Fe2As (diiron arsenide) (P4/nmm, no. 129) by vdW-DF3-opt2 → spin magnetic moment of Fe 2.11 Bohr magnetons [measured: ordered moment 2.05 μB (for Fe, 290 K, Fe II site)]
Fe2GeO4 (Fd-3m) by B3LYP → spin magnetic moment of Fe 3.48 Bohr magnetons [measured: ordered moment 3 μB (for Fe, give or take 0.1, in a non-coplanar order with six propagation vectors, by neutron diffraction, on a single crystal)]
Fe2TiO4 (iron orthotitanate) (Imma, no. 74) by PBE+U → spin magnetic moment of Fe 3.40 Bohr magnetons [measured: Fe2TiO4 (phase not stated): ordered moment 4.2 μB (for Fe, 4.2 K)]
lawrencite (FeCl2) (R-3m) by DFT-LDA → spin magnetic moment of Fe 3.37 Bohr magnetons [measured: ordered moment 4.4 μB (hexagonal, for Fe, neutron diffraction)]